{"compound": "Mn2AlB2 MAB phase", "space_group": "Cmmm", "system": "+2.4% biaxial strain in the (100) plane, other dimensions held", "method": "DFT-r2SCAN", "magnetic moment [μB/atom]": 0.2}
{"compound": "orthorhombic Ru3NiAl4", "space_group": "Cmmm", "system": "+1.6% uniaxial strain along [001]", "method": "DFT-r2SCAN", "volume [Å³/atom]": 13}
{"compound": "orthorhombic PtSSe", "space_group": "I212121", "method": "optB88-vdW", "volume [Å³/atom]": 21}
{"compound": "rhombohedral DyAgSe2", "space_group": "R-3m", "method": "DFT-PBEsol", "remark": "doubtful", "density of states within about 0.2 eV of the Fermi level [states/eV per atom]": 1.578}
{"compound": "cubic Rb2AgRhF6", "space_group": "Fm-3m", "method": "M08-SO", "theoretical smallest direct gap [eV]": 8.004}
{"compound": "cubic NaBa4Ta3O12", "space_group": "Im-3m", "system": "+1.5% shear strain between [110] and [001]", "method": "MACE-MPA-0 (machine-learned potential)", "energy relative to the unstrained cell [meV/atom]": 0.793, "shear stress [GPa]": 1.148}
{"compound": "tetragonal Sc2Ni4AlSi3", "space_group": "P-4m2", "method": "revTPSS", "density of states within about 0.2 eV of the Fermi level [states/eV per atom]": 0.574}
{"compound": "trigonal PtAg2CuIn2", "space_group": "P3m1", "method": "DFT-PBEsol", "formation energy [eV/atom]": -0.1}
{"compound": "InTa3Bi5", "space_group": "P6/mmm", "system": "-3% biaxial strain in the (10-10) plane", "method": "DFT-PBEsol", "volume [Å³/atom]": 27}
{"compound": "monoclinic KLiZn3O4", "space_group": "Cm", "method": "SCAN+rVV10", "remark": "doubtful: it includes the strain energy of another functional's geometry", "formation energy [eV/atom]": -1.8}
{"compound": "tetragonal MnCoFe2", "space_group": "P4/mmm", "system": "+0.75% uniaxial strain along [001]", "method": "DFT-PBEsol", "volume [Å³/atom]": 11}
{"compound": "tetragonal LuGaSn2", "space_group": "P4/nmm", "method": "optB88-vdW", "remark": "doubtful: it includes the strain energy of another functional's geometry", "formation energy [eV/atom]": -0.3}
{"compound": "orthorhombic TaCuAl", "space_group": "Imma", "method": "DFT (LDA)", "density of states within about 0.2 eV of the Fermi level [states/eV per atom]": 0.534}
{"compound": "MoPO5", "space_group": "C2/c", "system": "at 6 GPa", "method": "DFT-HSE06", "largest spin moment on one atom [μB]": 0.873}
{"compound": "rhombohedral Pd3Tl2SeS", "space_group": "R3m", "method": "DFT-HSE06", "theoretical band gap [eV]": 0.0}
{"compound": "IrCo5", "space_group": "P-62m", "method": "optB88-vdW+SOC", "magnetic moment [μB/atom]": 1.2}
{"compound": "rhombohedral Na2AgTlF6", "space_group": "R3", "method": "DFT-HSE06", "electron effective mass [m_e]": 0.60}
{"compound": "cubic TiIr2Al", "space_group": "Fm-3m", "method": "DFT-HSE06", "theoretical band gap [eV]": 0.0}
{"compound": "tetragonal Pb2CaNSb", "space_group": "P4/mmm", "method": "BEEF-vdW", "volume [Å³/atom]": 26}
{"compound": "triclinic C28H18N6", "space_group": "P-1", "expt.": "volume = 10.11 Å³/atom (273 K, diffraction)", "method": "rVV10", "volume [Å³/atom]": 10}
{"compound": "MgLu3Rh3Cu2", "space_group": "Amm2", "system": "-1.6% biaxial strain in the (001) plane", "method": "PET-OMat-S (machine-learned potential)", "energy relative to the unstrained cell [meV/atom]": 4.342, "mean in-plane stress, positive in tension [GPa]": -2.406}
{"compound": "tetragonal Ti2WGe2", "space_group": "P4/mbm", "method": "DFT-HSE06", "theoretical band gap [eV]": 0.0}
{"compound": "rhombohedral MoTiCSi", "space_group": "R3m", "system": "at 1.5 GPa", "method": "DFT (LDA)", "density of states within about 0.2 eV of the Fermi level [states/eV per atom]": 0.774, "mean Fermi velocity [10⁵ m/s]": 3.407}
{"compound": "monoclinic VBr3", "space_group": "C2/m", "system": "spins alternating (100) planes", "method": "DFT-r2SCAN", "theoretical band gap [eV]": 0.6}